First-principles data

Compound & Symmetry & System & Functional & Remark & Result & experiment \\
\hline
orthorhombic MgCa$_3$O$_4$ & Pmmm, no. 47 & N dopant on an O site (NO) (site 2 of 3), 1 of 16 replaced & HSEsol & - & theoretical widest DOS gap near the Fermi level E$_F$ 2.308 eV; theoretical energy of the lowest unoccupied state relative to the highest occupied state 2.204 eV; net spin magnetic moment per cell 1 μ_B; largest single-site spin moment (m$_{max}$) 0.804 μ_B & - \\
Zn7S4Se3 & Cm & - & DFT (r2SCAN) & - & theoretical widest DOS gap near the Fermi level E$_F$ 2.201 eV; theoretical energy of the lowest unoccupied state relative to the highest occupied state 2.201 eV & - \\
triclinic VMg$_2$I$_6$ & P-1, no. 2 & Br dopant on an I site (Br$_{I}$) (next to 3 Mg), 1 of 24 replaced & rVV10 & - & theoretical widest DOS gap near the Fermi level E$_F$ 1.308 eV; theoretical energy of the lowest unoccupied state relative to the highest occupied state 1.308 eV & - \\
alpha-MoNiO$_4$ & - & Ru dopant on a Ni site (RuNi) (site 1 of 2), 1 of 4 replaced & DFT (PBEsol) & doubtful & theoretical widest DOS gap near the Fermi level E$_F$ 0.206 eV & undoped MoNiO4 (C2/m): optical gap 2.81 eV (powder, UV-Vis diffuse reflectance) \\
orthorhombic Au$_2$KRbS$_2$ & Amm2, no. 38 & As dopant on a S site (AsS) (6-fold site), 1 of 8 replaced & HISS & doubtful & theoretical widest DOS gap near the Fermi level E$_F$ 1.538 eV & - \\
tetragonal SnS$_2$ & I4$_1$/amd, no. 141 & Lu dopant on a Sn site (LuSn), 1 of 8 replaced & DD-RSH-CAM & - & theoretical widest DOS gap near the Fermi level E$_F$ 1.677 eV; theoretical energy of the lowest unoccupied state relative to the highest occupied state 0.000 eV & SnS2 (P-3m1): band gap 2.2 eV (n-type) \\
orthorhombic Zn$_2$MgO$_3$ & C222$_1$, no. 20 & - & evGW0@PBEsol & - & theoretical widest DOS gap near the Fermi level E$_F$ 3.166 eV; theoretical energy of the lowest unoccupied state relative to the highest occupied state 3.166 eV & Zn2MgO3 (alloy, P63mc): band gap 3.99 eV (film, optical transmission) \\
orthorhombic Ti$_2$LaKO$_6$ & Amm2, no. 38 & - & DD-PBE0 & - & theoretical widest DOS gap near the Fermi level E$_F$ 3.433 eV; theoretical energy of the lowest unoccupied state relative to the highest occupied state 3.433 eV & - \\
orthorhombic Mn$_3$Rb$_2$S$_4$ & Ibam, no. 72 & neutral O interstitial (O$_{i}$), 36-atom host supercell & hybrid DFT (HSE06) & not the ground state & theoretical widest DOS gap near the Fermi level E$_F$ 1.504 eV; theoretical energy of the lowest unoccupied state relative to the highest occupied state 0.261 eV; net spin magnetic moment per cell 58 μ_B; largest single-site spin moment (m$_{max}$) 4.481 μ_B & - \\
Mg$_2$SrI$_6$ & - & 2D sheet & HSE12s & - & theoretical widest DOS gap near the Fermi level E$_F$ 4.608 eV; theoretical energy of the lowest unoccupied state relative to the highest occupied state 4.608 eV & - \\
monoclinic PtSnSe$_4$ & C2/m, no. 12 & S dopant on a Se site (SSe) (next to 2 Pt and 1 Sn), 1 of 24 replaced & HSE06+D3(BJ) & - & theoretical widest DOS gap near the Fermi level E$_F$ 0.843 eV; theoretical energy of the lowest unoccupied state relative to the highest occupied state 0.843 eV & - \\
trigonal IrNaCs$_2$Cl$_6$ & P-3m1, no. 164 & - & HISS & - & theoretical widest DOS gap near the Fermi level E$_F$ 4.578 eV; theoretical energy of the lowest unoccupied state relative to the highest occupied state 4.578 eV & - \\
trigonal CoLiRb$_2$Cl$_6$ & P-3m1, no. 164 & neutral O interstitial (O$_{i}$), 30-atom host supercell & B1WC & - & theoretical widest DOS gap near the Fermi level E$_F$ 2.844 eV; theoretical energy of the lowest unoccupied state relative to the highest occupied state 2.844 eV & - \\
Ba2WO5 & Pnma & Pb substituting for W, 1 in 4 & hybrid DFT (HSE06) & - & theoretical widest DOS gap near the Fermi level E$_F$ 3.109 eV; theoretical energy of the lowest unoccupied state relative to the highest occupied state 3.109 eV & undoped Ba2WO5 (Pnma): band gap 3.9 eV (powder, UV-vis diffuse reflectance) \\
Sb$_2$STe$_2$ & - & neutral S vacancy defect (VS) (3-fold site) in a sheet, 40-atom host supercell & DFT (PBEsol) & - & theoretical widest DOS gap near the Fermi level E$_F$ 0.346 eV; theoretical energy of the lowest unoccupied state relative to the highest occupied state 0.346 eV & - \\
Ga3B4P7 & I-4m2 & Ge substituting for Ga (site 2 of 2), 6.67% Ge & DFT (r2SCAN) & - & theoretical widest DOS gap near the Fermi level E$_F$ 0.607 eV; theoretical energy of the lowest unoccupied state relative to the highest occupied state 0.000 eV & - \\
Cd4SeTe3 & Pc & neutral Cd-on-Te antisite (site 3 of 3), 32-atom cell & DFT (r2SCAN) & - & theoretical widest DOS gap near the Fermi level E$_F$ 0.328 eV; theoretical energy of the lowest unoccupied state relative to the highest occupied state 0.000 eV & - \\
orthorhombic SrO$_6$Cl$_2$ & Fdd2, no. 43 & - & hybrid DFT (HSE06) & - & theoretical widest DOS gap near the Fermi level E$_F$ 7.163 eV; theoretical energy of the lowest unoccupied state relative to the highest occupied state 7.163 eV & - \\
wakefieldite (VYO$_4$) & - & Ir dopant on an Y site (Ir$_{Y}$), 1 of 6 replaced & hybrid DFT (HSE06) & - & theoretical widest DOS gap near the Fermi level E$_F$ 3.026 eV; theoretical energy of the lowest unoccupied state relative to the highest occupied state 3.026 eV & undoped VYO4 (I41/amd): band gap 3.8 eV \\
GdVO4 & I41/amd & Si substituting for O, 12.5% Si & DD-RSH-CAM & doubtful & theoretical widest DOS gap near the Fermi level E$_F$ 2.007 eV & - \\
chalcopyrite MgSiAs2 & I-42d & Te substituting for Si, 1 in 8 & HSEsol & - & theoretical widest DOS gap near the Fermi level E$_F$ 0.613 eV; theoretical energy of the lowest unoccupied state relative to the highest occupied state 0.340 eV & undoped MgSiAs2 (I-42d): optical gap 1.83 eV (at an unstated temperature) \\
rhombohedral IrKS$_2$ & R-3m, no. 166 & - & evGW0@r2SCAN & - & theoretical widest DOS gap near the Fermi level E$_F$ 2.190 eV; theoretical energy of the lowest unoccupied state relative to the highest occupied state 2.190 eV & - \\
monoclinic ZrSrO$_3$ & C2/m, no. 12 & neutral Sr vacancy defect (VSr), 40-atom host supercell & DSH & - & theoretical widest DOS gap near the Fermi level E$_F$ 2.725 eV; theoretical energy of the lowest unoccupied state relative to the highest occupied state 0.253 eV; net spin magnetic moment per cell 2 μ_B; largest single-site spin moment (m$_{max}$) 0.741 μ_B & - \\
monoclinic Hf$_4$CaSr$_3$O$_{12}$ & Pm, no. 6 & Cl dopant on an O site (ClO) (site 2 of 8), 1 of 24 replaced & LMBJ & - & theoretical widest DOS gap near the Fermi level E$_F$ 5.740 eV; theoretical energy of the lowest unoccupied state relative to the highest occupied state 0.000 eV & - \\
CoCNO2H5Cl2 & C2/c & - & DFT (r2SCAN) & - & theoretical widest DOS gap near the Fermi level E$_F$ 1.695 eV; theoretical energy of the lowest unoccupied state relative to the highest occupied state 1.695 eV & - \\
orthorhombic Ti$_3$Ba$_4$O$_{10}$ & Fmm2, no. 42 & Hf dopant on a Ti site (HfTi) (site 1 of 2), 1 of 6 replaced & DFT (r2SCAN) & - & theoretical widest DOS gap near the Fermi level E$_F$ 2.799 eV; theoretical energy of the lowest unoccupied state relative to the highest occupied state 2.799 eV & - \\
orthorhombic ZrCs$_2$O$_3$ & Cmcm, no. 63 & neutral H interstitial (H$_{i}$), 36-atom host supercell & DFT (PBEsol) & - & theoretical widest DOS gap near the Fermi level E$_F$ 3.845 eV; theoretical energy of the lowest unoccupied state relative to the highest occupied state 0.000 eV & - \\
monoclinic Zn$_2$CdSe$_2$Te & Cm, no. 8 & - & hybrid DFT (HSE06) & - & theoretical widest DOS gap near the Fermi level E$_F$ 1.784 eV; theoretical energy of the lowest unoccupied state relative to the highest occupied state 1.784 eV & - \\
monoclinic Al$_3$In$_2$N$_5$ & C2, no. 5 & neutral N vacancy defect (VN) (next to 2 Al and 2 In), 30-atom host supercell & hybrid DFT (HSE06) & - & theoretical widest DOS gap near the Fermi level E$_F$ 2.781 eV; theoretical energy of the lowest unoccupied state relative to the highest occupied state 0.000 eV & - \\
monoclinic NiBa$_4$SbO$_8$ & P2/m, no. 10 & Lu dopant on a Ba site (LuBa) (site 2 of 2), 1 of 8 replaced & CAM-B3LYP & - & theoretical widest DOS gap near the Fermi level E$_F$ 2.877 eV; theoretical energy of the lowest unoccupied state relative to the highest occupied state 0.000 eV; net spin magnetic moment per cell 3 μ_B; largest single-site spin moment (m$_{max}$) 1.513 μ_B & - \\
Pt2S3Se & - & Cl substituting for S (site 3 of 3) in a sheet, 1 in 18 & GFN1-xTB (tight binding) & - & theoretical widest DOS gap near the Fermi level E$_F$ 0.894 eV; theoretical energy of the lowest unoccupied state relative to the highest occupied state 0.000 eV & - \\
tetragonal Bi$_2$O$_2$Se & I4/mmm, no. 139 & Ru dopant on a Bi site (RuBi), x_Ru = 10% & GAM & - & theoretical widest DOS gap near the Fermi level E$_F$ 0.305 eV; theoretical energy of the lowest unoccupied state relative to the highest occupied state 0.000 eV & - \\